DFT results

Compound & Space group & Case & expt. & Theory & Remark & Result \\
\hline
W$_2$MoN$_3$ (tungsten molybdenum nitride) & Amm2 & +1% equibiaxial strain in (001) & - & PBEsol & - & D(E) averaged from about 0.2 eV below to about 0.2 eV above E$_F$ 0.521 states/eV per atom; energy difference ΔE with respect to the unstrained lattice 4.899 meV/atom; average in-plane stress (σ$_{xx}$ + σ$_{yy}$)/2 (tensile > 0) 7.933 GPa \\
rutile (titanium dioxide) & - & +3% equibiaxial strain in (100) & unstrained TiO2 (rutile, P42/mnm): highest zone-centre phonon 826 cm⁻¹ (B2g, highest Raman-active mode) & PBE & without LO-TO splitting & maximum zone-center phonon frequency (no LO-TO splitting) 744 cm^-1 \\
intermetallic CdPd$_6$Au & P4/mmm & - & - & SevenNet-0 (machine-learned potential) & - & bulk modulus B$_0$ 144 GPa \\
anti-K2NiF4-type Sr$_4$Sb$_2$O & - & - & - & PBE & - & shear modulus (VRH average) 27.65 GPa; Young's modulus (Voigt–Reuss–Hill average) 67.81 GPa; C11 85.87 GPa; C12 19.73 GPa; C13 22.22 GPa \\
In$_3$AlO$_6$ (indium aluminum oxide) & R3 & - & - & revTPSS & - & effective mass of electrons 0.20 m_0 \\
B2 LiAg & - & - & density 5.99 g/cm³ (CsCl type), a = 3.174 Å (cubic) & PBEsol & - & density 6.262 g/cm³; average nearest-neighbor distance 2.704 angstrom; a 3.122 angstrom; ⟨d⟩ from the Ag site to its 8 NNs 2.704 angstrom \\
Cd1 Se1 Te1 Zn1 & R3m & - & - & Stillinger-Weber (force field) & - & lowest q = 0 optical phonon frequency ν$_{opt}$ (minus sign if imaginary) 69.07 cm^-1 \\
chromium & Im$\bar{3}$m & - & volume 11.99 Å³/atom (diffraction) & PET-OMAD-S (machine-learned potential) & - & cell volume per atom 11 Å^3/atom \\